According to hybrid DFT (HSE06), willemite-type Zn2GeO4 (-3% uniaxial strain along [0001]) has a theoretical energy gap of 4.0 eV. As measured, unstrained Zn2GeO4 (R-3) has a band gap of 4.9 eV (300 K).
According to hybrid DFT (HSE06), Zr2NiS4 (Cm) (-4.5% uniaxial strain along [010]) has a theoretical energy gap of 0.4 eV.
At the DD-PBE0 level, KCdCrBr6 (P312) (+0.5% biaxial strain in the (0001) plane) shows a theoretical energy gap of 4.1 eV.
At the hybrid DFT (HSE06) level, ordered SrMg0.25Zn0.75 (I4/mmm) shows a theoretical energy gap of 0.0 eV.
According to r2SCAN+D3(BJ), InBi2 (P6/mmm) has a theoretical energy gap of 0.0 eV.
According to hybrid DFT (HSE06), PtPdGe2 (Pmn21) (+1.5% biaxial strain in the (001) plane, other dimensions held) has a theoretical energy gap of 0.0 eV.
At the hybrid DFT (HSE06) level, WTa3S7Te (Pm) shows a theoretical energy gap of 0.0 eV.
At the QSGW level, Cl (Cmce) (at 1.5 GPa) shows a theoretical energy gap of 6.7 eV.
At the hybrid DFT (HSE06) level, LiNbIrAl (P-42m) (+1.6% biaxial strain in the (100) plane) shows a theoretical energy gap of 0.0 eV.
According to PBEsol+DMFT, W4IrRhAl6 (P-3m1) has a theoretical energy gap of 0.0 eV.
According to hybrid DFT (HSE06), FeSi-type RuSi has a theoretical energy gap of 0.7 eV. Experiment gives RuSi (P213) a band gap of 0.31 eV (activated resistivity).
At the hybrid DFT (HSE06) level, In5AlN3As3 (P3m1) (+1.5% shear strain between [0001] and [11-20]) shows a theoretical energy gap of 0.0 eV.
According to HSE06+D3(BJ), Mo3Se4Te2 (P3m1) has a theoretical energy gap of 0.9 eV.
At the DFT (r2SCAN) level, Ag2CdSnTeS2Se (Cm) shows a theoretical energy gap of 0.2 eV.
According to r2SCAN0, Ba2CuSi2O7 (P-421m) (at 6 GPa) has a theoretical energy gap of 5.2 eV.
At the DFT (r2SCAN) level, CaPt2GaPb (P4/nmm) (-2.4% biaxial strain in the (001) plane) shows a theoretical energy gap of 0.0 eV.
At the r2SCAN+rVV10 level, Ra2LaOsO6 (Fm-3m) (+3% biaxial strain in the (001) plane) shows a theoretical energy gap of 0.7 eV.
At the HISS level, FePd3Au (Cmcm) shows a theoretical energy gap of 0.0 eV.
At the GW (G0W0@HSE06) level, CdF2 (Pnma) shows a theoretical energy gap of 6.2 eV. In experiments on CdF2 (Fm-3m), the band gap is 8.0 eV (approximate value).
According to DFT (PBEsol), Ru4IrCo (P3m1) (-2.4% uniaxial strain along [11-20], other dimensions held) has a theoretical energy gap of 0.0 eV.
According to hybrid DFT (HSE06), TaGe2 (Pnma) (+1.5% uniaxial strain along [100]) has a theoretical energy gap of 0.0 eV. When unstrained TaGe2 (C40, P6222) is measured, the band gap is 0 eV (a metal, no gap).
At the hybrid DFT (HSE06) level, layered perovskite Sr2Nb2O7 (Cmc21) shows a theoretical energy gap of 4.2 eV. When Sr2Nb2O7 (Cmc21) is measured, the band gap is 4.1 eV ((110) layered perovskite).
According to WC, ordered TiSi0.75Ge0.25 (P2/m) (+1.5% uniaxial strain along [100]) has a theoretical energy gap of 0.0 eV.
At the hybrid DFT (HSE06) level, HfSnO4 (P-4m2) (at 12 GPa) shows a theoretical energy gap of 3.6 eV.